{"formula": "pyrite-type SnO2", "sg": "Pa-3", "xc": "DFT (LDA)", "min. optical phonon freq. at Γ (imag. as negative) [cm-1]": 114.7}
{"formula": "AgLuSr₂F₈", "sg": "I4/mmm, tetragonal", "xc": "DFT-PBEsol", "min. optical phonon freq. at Γ (imag. as negative) [cm-1]": 43.90, "ε∞ (isotropic average)": 2.534, "n_avg (long-wavelength limit, mean over directions)": 1.592, "Δn (ne − no)": -0.013}
{"formula": "Sn₂Co", "sg": "Fm-3m, cubic", "case": "(001) in-plane biaxial strain of +0.5%", "xc": "hybrid DFT (HSE06)", "min. optical phonon freq. at Γ (imag. as negative) [cm-1]": 145.7}
{"formula": "Sr₂SBr₂", "sg": "R-3m, rhombohedral", "xc": "optB86b-vdW", "min. optical phonon freq. at Γ (imag. as negative) [cm-1]": 57.48}
{"formula": "MgBi4O8", "sg": "P-1", "case": "-1% biaxial strain in the (001) plane", "xc": "DFT (r2SCAN)", "min. optical phonon freq. at Γ (imag. as negative) [cm-1]": 46.40}
{"formula": "Ag₂Pt₅Pd", "sg": "Immm, orthorhombic", "case": "ε_[001] = +1.6%, uniaxial", "xc": "DFT-PBEsol", "min. optical phonon freq. at Γ (imag. as negative) [cm-1]": 74.03}
{"formula": "RuTa₅", "sg": "Cmmm, orthorhombic", "xc": "PET-OMat-S (machine-learned potential)", "min. optical phonon freq. at Γ (imag. as negative) [cm-1]": 97.41}
{"formula": "alpha-quartz SiO2", "sg": "P3221", "case": "-1% biaxial strain in the (0001) plane", "xc": "DFT-PBEsol", "min. optical phonon freq. at Γ (imag. as negative) [cm-1]": 124.3, "lattice thermal conductivity at 300 K, averaged over x, y and z [W/mK]": 6.101, "κL (⊥ c, 300 K) [W/mK]": 4.626, "phonon thermal conductivity along the c-axis at 300 K [W/mK]": 9.051, "orientation-averaged phonon thermal conductivity at 300 K for isotopically pure material [W/mK]": 6.114, "lab value": "unstrained SiO2 (P3221): thermal conductivity 10.4 W/(m K) (along c, 300 K, TPRC recommended value from measurements); unstrained SiO2 (quartz, P3121): thermal conductivity 7.6 W/(m K) (293 K), thermal conductivity 7.243 W/(m K) (single crystal, in the basal plane, 273 K)"}
{"formula": "Cs2MgI2Cl2", "sg": "I4/mmm", "case": "-2.25% uniaxial strain along [100]", "xc": "DFT (r2SCAN)", "min. optical phonon freq. at Γ (imag. as negative) [cm-1]": -46.39, "ε∞ (isotropic average)": 3.000, "n_avg (long-wavelength limit, mean over directions)": 1.732}
{"formula": "RbCs₃Br₄", "sg": "Cmmm, orthorhombic", "case": "ε_[001] = +1%, uniaxial", "xc": "DFT (r2SCAN)", "min. optical phonon freq. at Γ (imag. as negative) [cm-1]": 24.27, "ε∞ (isotropic average)": 2.435, "n_avg (long-wavelength limit, mean over directions)": 1.560}
{"formula": "rhombohedral Bi2Se3", "sg": "R-3m", "xc": "DFT (LDA)", "min. optical phonon freq. at Γ (imag. as negative) [cm-1]": 43.99}
{"formula": "Al₂GaN₃", "sg": "I-4m2, tetragonal", "case": "[001] axis strained by -4.5%, remaining dimensions unchanged", "xc": "DFT-PBEsol", "min. optical phonon freq. at Γ (imag. as negative) [cm-1]": 217.0, "ε∞ (isotropic average)": 4.897, "n_avg (long-wavelength limit, mean over directions)": 2.213, "Δn (ne − no)": 0.002, "lab value": "Al2GaN3 (alloy, P63mc): refractive index 2.174 (film, in the basal plane, prism coupling at 632.8 nm)"}
{"formula": "CoNiTa₄", "sg": "I422, tetragonal", "xc": "DFT (r2SCAN)", "min. optical phonon freq. at Γ (imag. as negative) [cm-1]": 66.89}
{"formula": "CaNiCu", "sg": "Imma", "xc": "PET-OMat-S (machine-learned potential)", "min. optical phonon freq. at Γ (imag. as negative) [cm-1]": 111.0}
{"formula": "ZnAgAu₂", "sg": "P4/mmm, tetragonal", "case": "under an applied pressure of 6 GPa", "xc": "SOGGA", "min. optical phonon freq. at Γ (imag. as negative) [cm-1]": 72.80}
{"formula": "GaCoLaCa", "sg": "F-43m, cubic", "xc": "DFT (r2SCAN)", "remark": "not the ground state", "min. optical phonon freq. at Γ (imag. as negative) [cm-1]": 79.79}
{"formula": "In₄Se₅S", "sg": "Pm, monoclinic", "case": "at the lattice parameters of Sc₄Se₅S", "xc": "PET-MAD-S 1.6 (machine-learned potential)", "min. optical phonon freq. at Γ (imag. as negative) [cm-1]": 26.00}
{"formula": "TiNiSi4", "sg": "R-3m", "xc": "DFT (LDA)", "min. optical phonon freq. at Γ (imag. as negative) [cm-1]": 158.3}
{"formula": "NiNb₂Si₂", "sg": "Immm, orthorhombic", "xc": "HISS", "min. optical phonon freq. at Γ (imag. as negative) [cm-1]": 122.2}
{"formula": "L12 Pd₃Ti", "case": "(001) in-plane biaxial strain of -2%", "xc": "DFT (r2SCAN)", "min. optical phonon freq. at Γ (imag. as negative) [cm-1]": 128.6}
{"formula": "PdCaSi", "sg": "P4/nmm, tetragonal", "xc": "DFT-PBEsol", "min. optical phonon freq. at Γ (imag. as negative) [cm-1]": 106.5, "phonon-limited in-plane resistivity ρab at 300 K [uOhm cm]": 23.46, "c-axis resistivity due to electron-phonon scattering at 300 K [uOhm cm]": 52.19, "dimensionless electron–phonon coupling λel-ph": 0.486, "electronic mean free path ℓ at 300 K [nm]": 5.255}
{"formula": "SnZn₂Zr₂", "sg": "Cmmm, orthorhombic", "xc": "DFT-PBEsol", "min. optical phonon freq. at Γ (imag. as negative) [cm-1]": 92.23, "dimensionless electron–phonon coupling λel-ph": 0.273, "electronic mean free path ℓ at 300 K [nm]": 6.045}
{"formula": "Ag₄HfMg", "sg": "Cmmm, orthorhombic", "xc": "HSE03", "min. optical phonon freq. at Γ (imag. as negative) [cm-1]": 32.11}
{"formula": "MgHfF6", "sg": "R-3", "xc": "DFT-PBEsol", "min. optical phonon freq. at Γ (imag. as negative) [cm-1]": 25.11, "ε∞ (isotropic average)": 2.009, "n_avg (long-wavelength limit, mean over directions)": 1.417, "Δn (ne − no)": 0.000}